Simulation summary

DFT (PBEsol) gives Ag2Al2S3O (Pc) an electron effective mass of 0.23 m_e.
MS0 gives Al2GaSb3 (I-4m2) (at 1.5 GPa) a V/N of 28.8 A^3/atom.
DFT (PBEsol) predicts that CaLa2HfO6 (R3) has an a of 5.881 Å, a unit cell dimension c of 14.63 Å, a D_calc of 6.736 g/cc and an average nearest-neighbour interatomic distance of 2.162 Å.
TM gives strontia (SrO) (P6_3/mmc) (started as P63/mmc) an enthalpy of formation of -2.72 eV per atom. As measured, SrO (Fm-3m) has a formation enthalpy of -592 kJ/mol (298 K).
DFT (PBEsol) gives As2Ga2NSb (Imm2) a density of electronic states g(E) within roughly 0.2 eV on either side of the Fermi level of 0.314 states/eV per atom.
PBEsol+DMFT predicts that AuV (Cmmm) has a largest persistent d-electron local moment in the paramagnet of 0.843 μ_B, a max. d-shell μ_inst of 2.142 μ_B and a QP mass enhancement of 1.720.
HSE06 hybrid DFT predicts that lithium zinc phosphide (LiZnP) (F-43m) has a calculated smallest direct gap of 2.611 eV.
SevenNet-l3i5 (machine-learned potential) gives gamma-CuTi (P4/nmm) (-1.5% biaxial strain in the (110) plane) (remark: without LO-TO splitting) an ω_max(Γ) of 291 cm^-1.
PBEsol+D3(BJ) predicts that BeP4SiSnZn (I-4) has an electron effective mass of 0.30 m_e.
HSE06 hybrid DFT predicts that WPd2Ag (P4/mmm) has a Debye temperature derived from elastic moduli of 312.6 K.
r2SCAN meta-GGA gives Al2AsGa2N3 (Cm) a density of electronic states g(E) within roughly 0.4 eV on either side of the Fermi level of 0.036 states/eV per atom, a highest Γ-point phonon frequency of the simulation cell of 620.4 cm^-1 and an energy of mixing ΔE_mix (reference states: Ga4N3As and Al4N3As, both in space group Cm) of -29.41 meV/atom.
DFT (PBEsol) predicts that Ag2Ti (Cmcm) (on the lattice of TiCu2) (remark: doubtful) has an orientationally averaged unscreened plasma frequency of 1.542 eV.
HSE12s gives AgCoScZn (Imm2) a net magnetization of 0.34 μB per atom.
DFT-LDA predicts that CaO3 (Aea2) has a hole conductivity effective mass (directional harmonic mean) of 1.733 m_e, a shear modulus (VRH average) of 29.69 GPa, a Hill-averaged Young's modulus of 80.33 GPa, a VRH Poisson's ratio of 0.353 and a v_L (polycrystal) of 6.355 km/s.
PET-MAD-S 1.6 (machine-learned potential) predicts that ordered AgAlTe0.5Se1.5 (Pm) has a shear modulus (VRH average) of 13.39 GPa, a Hill-averaged Young's modulus of 36.69 GPa, a highest Γ-point phonon frequency of the simulation cell of 426.8 cm^-1, an energy of mixing ΔE_mix (reference states: AgAlTe2 and AgAlSe2, both in space group Pmn21) of 8.143 meV/atom, a VRH Poisson's ratio of 0.370 and a v_L (polycrystal) of 3.613 km/s.
r2SCAN meta-GGA gives Ca4NPTe (Cmcm) a V/N of 24.1 A^3/atom.
r2SCAN meta-GGA predicts that AsLa2O2SbZn2 (P4mm) has a calculated smallest direct gap of 0.458 eV.
r2SCAN meta-GGA predicts that CHf2Mg (P6_3/mmc) has a V/N of 18.2 A^3/atom.
r2SCAN meta-GGA predicts that aluminum thiophosphate (AlPS4) (I-4) (remark: doubtful) has a hole conductivity effective mass (directional harmonic mean) of 1.039 m_e.
PET-OMat-S (machine-learned potential) predicts that Sn3As2Se3S3 (P1) has an enthalpy of formation of -0.26 eV per atom.
r2SCAN meta-GGA gives chalcopyrite silver thiogallate (+0.75% uniaxial strain along [001]) an a of 5.739 Å, a unit cell dimension c of 10.47 Å, a D_calc of 4.656 g/cc, an average nearest-neighbour interatomic distance of 2.355 Å, a shortest Ag nearest-neighbour distance of 2.554 Å and a first-shell Ag bond distance (max.) of 2.554 Å. Measurements on unstrained AgGaS2 (chalcopyrite, I-42d) find a = 5.755, c = 10.28 Å (298 K) and a density of 4.7 g/cm³ (298 K).
DFT (PBEsol) predicts that ZnVO3 (Cmcm) (remark: without LO-TO splitting) has an ω_max(Γ) of 969 cm^-1.
r2SCAN meta-GGA predicts that As2La3N (Immm) has a D_calc of 6.209 g/cc, an average nearest-neighbour interatomic distance of 2.851 Å, an a of 4.081 Å, a cell parameter along the b axis of 6.040 Å, a unit cell dimension c of 12.60 Å and an avg. NN distance at the N site (6 neighbors) of 2.823 Å.
vdW-DF-C09 predicts that CdI6Mg2 (C2/m) has a V/N of 34.0 A^3/atom.
DFT-LDA predicts that AlB2-type yttrium disilicide has a V/N of 18.0 A^3/atom. Measurements on it find a volume of 17.53 Å³/atom (diffraction).
HSE06 hybrid DFT predicts that Cs3Rb5Se4 (Pm) has a calculated smallest direct gap of 2.551 eV.
N12 gives PbSeSn4Te4 (I4mm) a V/N of 31.7 A^3/atom.
MACE-MPA-0 (machine-learned potential) gives Al3GeSc2 (R-3m) a softest optical mode frequency at q = 0 (negative if unstable) of 118.8 cm^-1.
DFT (PBEsol) gives BaGa2MgZn (I-4m2) (-1% uniaxial strain along [110]) (remark: without LO-TO splitting) an ω_max(Γ) of 237 cm^-1.
MACE-MPA-0 (machine-learned potential) gives palladium silicide (Pd2Si) (Fm-3m) a softest optical mode frequency at q = 0 (negative if unstable) of 174.4 cm^-1.
optB88-vdW predicts that PtS3Se3Ti2 (P3m1) (on the lattice of Sn2PtS3Se3) (remark: doubtful: the gap is so narrow that the bands may be crossed or inverted) has a calculated smallest direct gap of 0.053 eV.
HSE06 hybrid DFT predicts that potassium carbodiimide (K2CN2) (C2/m) has a V/N of 18.3 A^3/atom.